| crystal | symmetry | system | method | V/N [Å³ per atom] | experimental value |
|---|---|---|---|---|---|
| Fe3Al | R-3m, no. 166 | - | DFT-r2SCAN | 12.1 | - |
| SmTaB4 | Pbam, no. 55 | - | r2SCAN+rVV10 | 11.2 | - |
| Hf2Ir | Pnma, no. 62 | spin-unpolarized | DFT-r2SCAN | 19.9 | - |
| La3GaSi3 | Imm2, no. 44 | - | DFT-r2SCAN | 24.5 | - |
| Fe38O39 | P-1 | - | r2SCAN+U | 10.3 | - |
| HgPb4 | R-3m, no. 166 | - | r2SCAN+rVV10 | 29.2 | - |
| Rb2AgVSe4 | Fddd, no. 70 | - | r2SCAN+rVV10 | 30.1 | volume = 30.71 Å³/atom (diffraction) |
| Gd2Os | Fm-3m, no. 225 | - | r2SCAN+rVV10 | 25.7 | - |
| NdCuS2 | P21/c, no. 14 | - | DFT-r2SCAN | 19.9 | volume = 19.83 Å³/atom (diffraction) |
| Ba4Ge2Te5Se3 | P1, no. 1 | - | r2SCAN+rVV10 | 35.0 | - |
| ReBe16Sn7Ge8As32 | P-4, no. 81 | - | DFT-r2SCAN | 20.9 | - |
| zinc blende BeO | - | - | DFT-r2SCAN | 6.8 | BeO (P63mc): volume = 6.90 Å³/atom (diffraction) |